Compound	Symmetry	System	Functional	Atomic volume [Å³ per atom]	measured
orthorhombic IrRh	Pmm2	-	r²SCAN	14.0	-
monoclinic HfGeSi	C2/c	-	PBEsol	16.5	-
cubic FeCo	Pm$\bar{3}$m	-	MACE-MPA-0 (machine-learned potential)	11.7	volume = 11.66 Å³/atom (diffraction)
PbSi4CGe4	Imm2	+1% biaxial strain in the (001) plane	PET-MAD-S 1.6 (machine-learned potential)	20.8	-